Co3Fe (space group Pm-3m), (111) surface, 6.0 Å film | DFT-PBEsol | work function: 5.14 eV
zinc blende CdS (space group #216), Br dopant on a S site, 1 in 16 | DFT-PBE | lattice constant a: 5.990 Å | mean distance from the doped site to its 4 nearest neighbours: 2.909 Å | change in volume per atom: 2.673 %
ordered Cd0.25Hg0.25Zn0.5Se0.5Te0.5 (space group #25) | hybrid DFT (HSE06) | computed band gap: 1.07 eV
3R-MoTe2 (space group R3m), sheet, 2 layers | HSE06@PBE | computed smallest direct gap: 1.506 eV; vs lab value: bulk MoTe2 (P63/mmc): smallest direct gap = 1.06 eV (spectroscopic ellipsometry)